B2 AlRu in Pm-3m by LDA -> density 8.235 g/cm³, average nearest-neighbor distance 2.560 angstrom, a 2.956 angstrom, ⟨d_NN⟩ (Al site, 8-fold coordination) 2.560 angstrom; vs observed: density = 7.95 g/cm³ (B2), a = 2.992 Å (diffraction)
Mg3Cd4S2Se5 in R3m by PBE -> ΔH_f -0.90 eV atom⁻¹
PdFe2 in P-3m1 by PET-OMat-S (machine-learned potential) -> cell volume per atom 13.3 A^3/atom
TaBGe2 in R3m by PET-MAD-S 1.6 (machine-learned potential) (remark: without LO-TO splitting) -> highest Γ-point phonon frequency 500 1/cm
YNbO4 in P2/c, Pc starting geometry by HSE06@PBE -> theoretical lowest direct bandgap 5.774 eV; vs observed: YNbO4 (C2/c): band gap = 4.4 eV (transmittance)
YSc2InN4 in I-4m2, -2% axial strain in the [110] direction by PET-OMat-S (machine-learned potential) -> E_strain 4.614 meV/atom, applied uniaxial stress (σ > 0 for tension) -5.918 GPa
CrB-type YSi by RPBE -> mean density of states in a window of roughly ±0.2 eV centred on E_F 0.533 states/eV per atom, average Fermi velocity 4.340 10⁵ m/s
VTiSi in F-43m by PBEsol (remark: without LO-TO splitting) -> highest Γ-point phonon frequency 322 1/cm
Ba2SrZr3O9 in P-3m1 by MACE-MPA-0 (machine-learned potential) (remark: without LO-TO splitting) -> highest Γ-point phonon frequency 762 1/cm
SrGeN2 in P4/nmm by PBE -> density 5.426 g/cm³, average nearest-neighbor distance 2.065 angstrom, a 3.826 angstrom, cell parameter along the c axis 7.874 angstrom, ⟨d_NN⟩ (Ge site, 5-fold coordination) 2.024 angstrom
Sr7CaTi8O24 in Pm-3m, (111) plane strained biaxially by -0.5% by rigid-ion Morse (force field) -> cell volume per atom 11.9 A^3/atom
ordered In0.5Al1.5O3 in R3 by PBE -> theoretical band gap E_g 3.50 eV
CaZn5 in P6/mmm by PBEsol -> cell volume per atom 16.8 A^3/atom
CrTiCN in P4/mmm, -2% axial strain in the [100] direction by r²SCAN (remark: not the ground state) -> mean density of states in a window of roughly ±0.2 eV centred on E_F 0.227 states/eV per atom, average Fermi velocity 3.755 10⁵ m/s, spin polarization near the Fermi level 50.95 %, highest spin magnetic moment among all atomic sites 2.265 μB
ordered CdS0.5Se0.5 in P4/mmm by LDA -> mean density of states in a window of roughly ±0.2 eV centred on E_F 0.161 states/eV per atom, average Fermi velocity 3.656 10⁵ m/s
bromargyrite (AgBr), initial space group P21/m by PBEsol -> shear modulus (VRH average) 10.51 GPa, Hill Young's modulus E_H 29.56 GPa, energy relative to the rock-salt phase 0.03 meV/atom, VRH Poisson's ratio 0.406, polycrystalline longitudinal elastic wave velocity v_l 3.123 km s⁻¹, transverse elastic wave velocity in the polycrystal 1.241 km s⁻¹; vs observed: shear modulus = 9 GPa (rocksalt), Young's modulus = 24.7 GPa, Poisson's ratio = 0.397 (NaCl type, polycrystal, Voigt average from single-crystal elastic constants), longitudinal speed of sound = 3.06 km/s (low temperature, LA phonon velocity near zone centre)
ZrO2 in C2/m by PBEsol -> electron effective mass m* 2.32 m_e
ilmenite CdTiO3 in R-3 by GLLB-SC -> theoretical lowest direct bandgap 5.291 eV; vs observed: CdTiO3 (R-3): band gap = 3.98 eV (film, 125.07 nm, UV-Vis transmission)
In5N2Sb3 in R3m by PBEsol -> density 6.221 g/cm³, average nearest-neighbor distance 2.458 angstrom, a 4.104 angstrom, cell parameter along the c axis 53.11 angstrom, ⟨d_NN⟩ (N site, 4-fold coordination) 2.344 angstrom
Ti6CN5 in P2/m, +0.8% biaxial strain in the (001) plane by PBEsol -> cell volume per atom 9.5 A^3/atom
VCoSi in F-43m by PBEsol -> cell volume per atom 12.8 A^3/atom; vs observed: VCoSi (Pnma): volume = 12.23 Å³/atom (293 K, diffraction)
TiHf2S6, sheet by RPBE -> EA 5.43 eV
Mo2W2Se7Te in P3m1 by PBE+D3(BJ) -> cell volume per atom 20.3 A^3/atom
ordered Si0.5Ge0.5 in Imm2 by PBEsol -> theoretical band gap E_g 0.44 eV; vs observed: Si0.5Ge0.5 (alloy, amorphous): optical gap = 1.45 eV (film, hydrogenated a-Si,Ge:H, about 50 at.% Ge, glow discharge, Tauc plot)
SrHfO3 in Pm-3m, constrained to the SrTiO3 lattice by PET-MAD-S 1.6 (machine-learned potential) -> shear modulus (VRH average) 154.4 GPa, Hill Young's modulus E_H 401.1 GPa, C11 695.9 GPa, C12 150.8 GPa, C44 103.5 GPa, VRH Poisson's ratio 0.299; vs observed: unstrained SrHfO3 (orthorhombic perovskite, Pnma): shear modulus = 87.9 GPa (ceramic, 298 K, 91% dense, ultrasonic pulse-echo); unstrained SrHfO3 (perovskite, Pnma): Young's modulus = 220 GPa (polycrystal, 91% dense)
alpha-Ti in P63/mmc, under biaxial strain of +1.5% in the (0001) plane, other dimensions fixed by MEAM (force field) -> E_strain 5.930 meV/atom, mean in-plane stress σ_∥ (positive = tensile) 3.468 GPa
In4S5Se in C2 by r²SCAN -> cell volume per atom 22.9 A^3/atom
AlPb2TaO6 in Amm2 by SevenNet-l3i5 (machine-learned potential) -> lowest optical-branch frequency at the BZ center (negative for an imaginary mode) 20.34 1/cm
Pb2BiTaO6 in Pmna by vdW-DF-C09 -> cell volume per atom 15.2 A^3/atom
YPbPI2 in P-6m2 by r²SCAN -> electron effective mass m* 1.11 m_e
Ge4SnSiN8 in R3m, +0.5% biaxial strain in the (0001) plane by r²SCAN -> electron effective mass m* 0.42 m_e
Hf2GeSiO8 in I-4 by LAK (remark: doubtful: it includes the strain energy of another functional's geometry) -> ΔH_f -3.18 eV atom⁻¹